Simulation summary

compound & space group & system & functional & remark & result & lab value \\
\hline
A15 Nb3Pb & Pm-3n & neutral H interstitial, 32-atom cell & SCAN & - & density of states within about 0.4 eV of the Fermi level 0.987 states/eV per atom & - \\
ordered In$_{0.75}$Al$_{0.25}$P$_{0.75}$As$_{0.25}$ & Pm, #6 & neutral antisite P on the As sublattice, 32-atom supercell & PBE & - & calculated widest gap near the Fermi level 0.825 eV; calculated gap between filled and empty levels 0.825 eV & - \\
GeC & P-6m2 & sheet, 2 layers & rev-vdW-DF2 & - & cleavage energy 0.4 J/m2 & - \\
ordered W$_{0.25}$Mo$_{0.75}$ & R$\bar{3}$m, #166 & - & PBEsol & - & density of states within about 0.4 eV of the Fermi level 0.604 states/eV per atom & - \\
Al$_2$NiPt & Pmn2$_1$, #31 & - & PBE & - & volume 14 Å³/atom & - \\
ordered Si$_{0.5}$Ge$_{0.5}$ & R$\bar{3}$m, #166 & - & PBEsol & - & lattice constant a 3.928 Å; lattice constant c 19.27 Å & - \\
rock-salt RbH & Fm-3m & - & PBE & - & calculated widest gap near the Fermi level 2.882 eV; calculated gap between filled and empty levels 2.882 eV & optical gap = 4.91 eV (at an unstated temperature, by optical transmission) \\
Al$_3$Ni$_2$Ti & P$\bar{3}$m1, #164 & - & PBEsol & - & density of states within about 0.4 eV of the Fermi level 0.770 states/eV per atom & - \\
MgLu2Ga & Fm-3m & - & PBEsol & - & volume 22 Å³/atom & - \\
chromium nitride & P$\bar{6}$m2, #187 & (11$\bar{2}$0) facet, 4.0 Å thin film & PBE & doubtful & work function 4.3 eV & - \\
ordered Cd$_{0.25}$Zn$_{0.75}$S$_{0.75}$Se$_{0.25}$ & Cm, #8 & neutral S interstitial, 32-atom supercell & PBEsol & - & largest shift of a host atom 0.904 Å & - \\
zirconium dioxide & P4$_2$/nmc, #137 & - & PBEsol & doubtful & hole mass (harmonic mean over directions) 1.477 m_e & - \\
GeSiO4 & P21 & (001) surface, 14.1 Å film & PBEsol & - & calculated smallest direct gap 2.676 eV & - \\
AgP2BiS6 & - & Pb substituting for P (site 1 of 2) in a sheet, 1 in 6 & r2SCAN & doubtful & work function 6.2 eV & - \\
BiRuY & F$\bar{4}$3m, #216 & (110) facet, 7.1 Å thin film & PBE & - & density of states within about 0.2 eV of the Fermi level 1.010 states/eV per atom & - \\
CoNaF$_4$ & Cmmm, #65 & O-on-F substitution (next to 1 Co), 12.5% O-doped & HSE06 & doubtful & calculated widest gap near the Fermi level 3.614 eV & - \\
GaNi$_2$As & Pmn2$_1$, #31 & - & PBE & - & density of states within about 0.2 eV of the Fermi level 0.392 states/eV per atom & - \\
NiCoSi$_4$ & P4/mmm, #123 & neutral Si-site vacancy, 24-atom simulation cell, with respect to the elemental phases & MACE-MPA-0 (machine-learned potential) & - & formation energy 1.6 eV & - \\
Cd$_2$P$_3$I & C2/c, #15 & (001) facet, 7.4 Å thin film & revPBE & doubtful: it includes the strain energy of another functional's geometry & surface energy 0.5 J/m2 & - \\
A-lanthana & - & F-on-O substitution (6-fold site), -1% equibiaxial strain parallel to (0001), F doping level 11.1% & PBEsol & - & lattice constant a 3.866 Å; lattice constant c 6.145 Å; mean distance from the doped site to its 6 nearest neighbours 2.813 Å; change in volume per atom 0.222 % & - \\
Ta3Nb2 & C2/m & - & PBEsol & - & calculated band gap 0.0 eV & - \\
Zn$_2$BaAs$_2$ & Pnma, #62 & (010) facet, 4.2 Å thin film & LDA & - & mean distance to the nearest neighbour 2.539 Å; distance between the film's outermost nuclei 2.612 Å; shortest distance between two atoms 2.385 Å & - \\
ordered SnS$_{1.75}$Te$_{0.25}$ & R3m, #160 & In-on-Sn substitution (next to 6 S), 1/8 substitution & PBEsol & - & lattice constant a 7.519 Å; lattice constant c 17.74 Å; mean distance from the doped site to its 6 nearest neighbours 2.629 Å; change in volume per atom -0.814 % & - \\
Mn2TiSnO6 & R3 & - & PBE & - & calculated widest gap near the Fermi level 0.804 eV; calculated gap between filled and empty levels 0.804 eV & - \\